Computed values

compound; space group; case; experiment; functional; remark; result
HfLiSe₂; P3̄m1; (101̄2) facet, slab: large; -; RPBE; -; "adsorption energy of O by RPBE -0.82 eV; adsorption energy of SH by RPBE -0.91 eV; adsorption energy of O less that of SH by RPBE 0.09 eV"
Sn2P2S6; R-3; -; -; DD-r²SCANH with spin-orbit coupling; -; excess of the least direct gap over the band gap by DD-r2SCANH 0.25 eV
cubic antiperovskite Mg₃NSb; -; -; Mg3NSb (Pm-3m): smallest direct gap 1.3 eV (film, 295 K, optical absorption onset); DFT-HSE06; -; calculated band gap 1.42 eV
Br₄₈Sb₁₅Sc; Cm; -; -; HSE06+D3; -; calculated band gap 3.55 eV
rocksalt BiSc; -; -; -; r²SCAN+rVV10; -; "shear modulus 38 GPa; Young's modulus 95 GPa"
GaO₆Sm₃; Cmc2₁; -; -; DFT-r2SCAN; -; bulk modulus 145 GPa
DyIn₃Mg₂; Cmmm; -; -; DFT-r2SCAN; -; "density 6.57 g/cm³; energy above competing phases 16 meV/atom; states at Fermi level 0.37 per eV per atom"
Hf₂N₃Y₂; R3̄m; -; -; DFT-r2SCAN; -; net magnetic moment 0.00 μB/atom
GeI₂Tm₂; R3̄m; -; -; r²SCAN+rVV10; 4f moments left out; net magnetic moment 0.00 μB/atom
AsMnZr; Pnma; -; -; r²SCAN+rVV10; -; bulk modulus 118 GPa
Cu₃Ni₄; R3̄m; -; -; DFT-r2SCAN; -; bulk modulus 192 GPa
Ga₂Se₆Zn₃; C2; (102̄) facet; -; DFT-r2SCAN; -; surface energy 0.44 J/m2
Sr2RhO4; I41/acd; -; -; DFT-r2SCAN; -; "elongation of the equilibrium shape 1; flatness of the equilibrium shape 1.399; share of the equilibrium shape on its main form of face 43 %; mean surface energy of the equilibrium shape 0.89 J/m²; formation energy of a 5 nm particle -2.109 eV per atom; sphericity of the equilibrium shape 0.85"
Ag2MgSiSe4; Pc; (011) surface; -; r²SCAN+rVV10; -; surface energy 0.38 J/m2
GaO₃Ta; C2/m; -; -; DFT-r2SCAN; -; "density 5.79 g/cm³; energy above competing phases 171 meV/atom; cohesive energy 6.21 eV/atom"
AsIn₃Se₂; Immm; -; -; DFT-r2SCAN; -; volume 24.2 Å³/atom